{"compound": "Hf3ZrCN3", "space_group": "Cm", "method": "PBE", "volume [Å³ per atom]": 12.1}
{"compound": "TaNb2N3", "space_group": "R32", "method": "PBEsol", "volume [Å³ per atom]": 10.6}
{"compound": "Cd1 Pb1 S1 Se1", "space_group": "I-4m2, tetragonal", "method": "r2SCAN", "volume [Å³ per atom]": 24.9}
{"compound": "Cd1 O8 W2 Zn1", "space_group": "P2, monoclinic", "method": "LDA", "volume [Å³ per atom]": 11.3}
{"compound": "tetragonal SrTiO3", "space_group": "I4/mcm", "method": "PBE", "volume [Å³ per atom]": 12.1, "observed": "volume 11.84 Å³/atom (diffraction)"}
{"compound": "Nb1 P1", "space_group": "P-6m2, hexagonal", "method": "PET-MAD-S 1.6 (machine-learned potential)", "volume [Å³ per atom]": 16.0}
{"compound": "C3 N1 Ti4", "space_group": "Pm-3m, cubic", "method": "PBEsol", "volume [Å³ per atom]": 9.7}
{"compound": "As1 Ba2 Br2 Cs1", "space_group": "Amm2, orthorhombic", "method": "PET-OMat-S (machine-learned potential)", "volume [Å³ per atom]": 42.6}
{"compound": "Al1 As6 In4 Sc1", "space_group": "P3m1, trigonal", "method": "PBEsol", "volume [Å³ per atom]": 27.2}
{"compound": "Cu3 Ni1", "space_group": "Pmmm, orthorhombic", "method": "EAM (force field)", "volume [Å³ per atom]": 11.7}
{"compound": "Co1 Ni1 Ru2", "space_group": "Pmmm, orthorhombic", "method": "PBEsol", "volume [Å³ per atom]": 11.8}
{"compound": "Al4 Cu1 Ru1", "space_group": "R-3m, rhombohedral", "method": "PBEsol", "volume [Å³ per atom]": 16.3}
{"compound": "MgZn4S5", "space_group": "R3m", "method": "SevenNet-0 (machine-learned potential)", "volume [Å³ per atom]": 20.8}
{"compound": "Cd5 Hg1 S3 Te3", "space_group": "Pm, monoclinic", "method": "revPBE+D3(BJ)", "volume [Å³ per atom]": 29.3}
{"compound": "Hf3 Ti1", "space_group": "Imm2, orthorhombic", "method": "PET-MAD-S 1.6 (machine-learned potential)", "volume [Å³ per atom]": 21.4}
{"compound": "MnP-type NiGe", "method": "PBE", "volume [Å³ per atom]": 13.7, "observed": "volume 13.40 Å³/atom (diffraction)"}
{"compound": "Ge1 Mg4 O8 Zr1", "space_group": "I-4, tetragonal", "method": "LDA", "volume [Å³ per atom]": 12.6}
{"compound": "antifluorite Rb₂Se", "method": "PBE+D3(BJ)", "volume [Å³ per atom]": 43.2, "observed": "volume 42.97 Å³/atom (diffraction)"}
{"compound": "O6 Sn1 Ti2", "space_group": "C222, orthorhombic", "method": "PBE", "volume [Å³ per atom]": 21.4}
{"compound": "Bi1 Sb1 Se3", "space_group": "R3m, rhombohedral", "method": "PET-OMat-S+D3(BJ) (machine-learned potential)", "volume [Å³ per atom]": 27.4}
{"compound": "Cd1 In4 O8 Zn1", "space_group": "F-43m, cubic", "method": "PBE+D3(BJ)", "volume [Å³ per atom]": 13.8}
{"compound": "LiF", "space_group": "Fm-3m", "method": "PBEsol", "volume [Å³ per atom]": 8.0, "observed": "volume 8.17 Å³/atom (diffraction)"}
{"compound": "Ba2S3", "space_group": "I41md", "method": "PBEsol", "volume [Å³ per atom]": 27.6}
{"compound": "Cd1 Se5 Zn4", "space_group": "I-4m2, tetragonal", "method": "MACE-MPA-0 (machine-learned potential)", "volume [Å³ per atom]": 24.9}
{"compound": "rock-salt CsCl", "method": "PBEsol", "volume [Å³ per atom]": 40.8, "observed": "volume 43.24 Å³/atom (diffraction)"}
{"compound": "As1 Sr1", "space_group": "P-62m, hexagonal", "method": "PET-OMat-S (machine-learned potential)", "volume [Å³ per atom]": 31.5}
{"compound": "Co1 Cu1", "space_group": "P-6m2, hexagonal", "method": "PBEsol", "volume [Å³ per atom]": 10.9}
{"compound": "TiTaSi4", "space_group": "Amm2", "method": "PBEsol", "volume [Å³ per atom]": 14.3}
{"compound": "Ca1 Na2 O12 V4", "space_group": "P4/nbm, tetragonal", "method": "PBEsol", "volume [Å³ per atom]": 14.0}
{"compound": "C4 N4 Ta1 V3 Zr4", "space_group": "P3m1, trigonal", "method": "PBEsol", "volume [Å³ per atom]": 10.9}
{"compound": "Ge1 In2 O7 Si1", "space_group": "Cm, monoclinic", "method": "LDA", "volume [Å³ per atom]": 12.1}
{"compound": "V4Co3Ni5Sn4", "space_group": "P-43m", "method": "PBE", "volume [Å³ per atom]": 13.6}